Computed values

AM05 gives KSi2P3 (#15) a theoretical smallest direct gap of 1.05 eV.
In experiments on AgCd2GaS4 (Pmn21), the optical gap is 2.15 eV (orthorhombic, 300 K). r²SCAN0 gives wurtz-stannite AgCd2GaS4 a theoretical smallest direct gap of 3.22 eV.
B3LYP predicts that NaYbS2 (R-3m) has a site-resolved spin magnetic moment of Yb of 0.94 μB.
In the lab, LiCrGe2O6 (P21/c) shows a volume of 10.79 Å³/atom (295 K, diffraction). PBE0 gives LiCrGe2O6 pyroxene an average volume per atom of 10.9 Å^3/atom.
DFT (LDA) predicts that dwornikite (NiSO4·H2O) (remark: in its own antiferromagnetic order) has a net magnetization of 0.00 μB/atom.
When BaB6 (Pm-3m) is measured, the volume is 11.11 Å³/atom (diffraction). MS2 predicts that barium boride (BaB6) (#221) has an average volume per atom of 10.9 Å^3/atom.
DD-RSH-CAM with spin-orbit coupling gives caesium silver antimony chloride double perovskite (geometry: r2SCAN-rVV10) a theoretical band gap of 3.16 eV.
Experimentally, IrO2 (P42/mnm) has a = 4.5, c = 3.15 Å (C4 (rutile) type). revTPSS predicts that rutile iridium(IV) oxide has a length of lattice vector a of 4.496 Å and a unit cell dimension c of 3.173 Å.